Simulation summary

1. Ta3TiVC5 (R3m): HSE03 near-Fermi-level density of states (DOS, window half-width ≈ 0.4 eV) 0.289 states/eV per atom
2. SnGeTe3 (P-31m): rMS-RPBEl near-Fermi-level density of states (DOS, window half-width ≈ 0.4 eV) 0.332 states/eV per atom
3. rock-salt TaC (Fm-3m), Zn substituting for Ta, 1 in 27: DFT (r2SCAN) near-Fermi-level density of states (DOS, window half-width ≈ 0.4 eV) 0.278 states/eV per atom
4. WTi3Ge4Si4 (P2), Ta substituting for Ti (next to 6 Ge, 4 Si, 2 Ti and 2 W), 1 in 6: DFT-LDA near-Fermi-level density of states (DOS, window half-width ≈ 0.4 eV) 0.403 states/eV per atom
5. 4Hb-TaS2, Br substituting for S (site 1 of 2), 1 in 24: r²SCAN+D3(BJ) near-Fermi-level density of states (DOS, window half-width ≈ 0.4 eV) 0.533 states/eV per atom
6. Pd4Pt4Mg (I4/mmm): DFT (r2SCAN) near-Fermi-level density of states (DOS, window half-width ≈ 0.4 eV) 0.963 states/eV per atom
7. TiLaO3 (R-3c): LDA+U near-Fermi-level density of states (DOS, window half-width ≈ 0.4 eV) 0.521 states/eV per atom
8. Sn2MoNbS8 (Pmm2), neutral Mo-on-Sn antisite (site 1 of 2), 24-atom cell: r²SCAN+rVV10 near-Fermi-level density of states (DOS, window half-width ≈ 0.4 eV) 0.429 states/eV per atom
9. Co (Fm-3m): DFT (r2SCAN) near-Fermi-level density of states (DOS, window half-width ≈ 0.4 eV) 0.748 states/eV per atom, spin polarization near the Fermi level -68.52 %, maximum local spin moment 1.846 Bohr magnetons [expt.: Co (cubic close-packed (fcc), nanocrystalline, Fm-3m): ordered moment = 1.8 μB (film, 21.6 nm, for Co, 300 K, SQUID magnetometry)]
10. ZnY4Se3 (I4/mmm), P substituting for Se (site 1 of 2), 1 in 12: HISS near-Fermi-level density of states (DOS, window half-width ≈ 0.4 eV) 0.391 states/eV per atom
11. WNbCl8 (C2): r²SCAN+D3(BJ) near-Fermi-level density of states (DOS, window half-width ≈ 0.4 eV) 0.378 states/eV per atom, WCl4–NbCl4 mixing energy (C2/m endmembers as reference) 17.91 meV/atom
12. Ta4NbMo3 (Pmmm), neutral Ta vacancy (next to 6 Mo, 2 Nb and 6 Ta), 32-atom cell: HSEsol near-Fermi-level density of states (DOS, window half-width ≈ 0.4 eV) 0.760 states/eV per atom
13. Ga2InBa5 (I4/mcm), neutral interstitial O, 32-atom cell: DFT (PBEsol) (remark: doubtful: it relaxed to a cell whose proportions differ from the given one's by over 8%) near-Fermi-level density of states (DOS, window half-width ≈ 0.4 eV) 1.091 states/eV per atom
14. TiGeSe4 (I41/a): DFT (r2SCAN) near-Fermi-level density of states (DOS, window half-width ≈ 0.4 eV) 0.301 states/eV per atom
15. Cd2SrGe2 (I4/mmm), Sb substituting for Ge, 1 in 10: DFT (PBEsol) near-Fermi-level density of states (DOS, window half-width ≈ 0.4 eV) 0.365 states/eV per atom
16. Ga3Co2Sc (Cmcm): WC near-Fermi-level density of states (DOS, window half-width ≈ 0.4 eV) 0.583 states/eV per atom